When wurtzite ZnS in P63mc is calculated with DFT (PBEsol), the mean atomic volume is 19 Å3/atom. When it is measured, the volume is 19.81 Å³/atom (diffraction). We ran DFT (PBEsol) on TiZn<sub>2</sub> in Fd-3m (input symmetry: R32, No. 155) and found that its mean atomic volume is 14 Å3/atom. In experiments on TiZn2 (P63/mmc), the volume is 15.19 Å³/atom (diffraction). We ran DFT (PBE) on PdPtGeSi in Pm (under 2.5 GPa) and found that its mean atomic volume is 16 Å3/atom. We ran PET-OMat-S (machine-learned potential) on ZrTiGe<sub>2</sub>Si<sub>2</sub> in C2 (biaxially strained by +3% in the (001) plane) and found that its mean atomic volume is 17 Å3/atom. When CuCo2Ni in I4/mmm is calculated with EAM (force field), the mean atomic volume is 11 Å3/atom. We ran PBE+D3(BJ) on Ti<sub>2</sub>CS<sub>2</sub> in I4/mmm (under 6 GPa) and found that its mean atomic volume is 15 Å3/atom. We ran PET-OMAD-S (machine-learned potential) on Pb6S3SeTe2 in C2/m (+1.6% uniaxial strain along [100]) and found that its mean atomic volume is 29 Å3/atom. We ran DFT (PBE) on Ti<sub>3</sub>Nb<sub>2</sub>N<sub>5</sub> in R-3m and found that its mean atomic volume is 10 Å3/atom.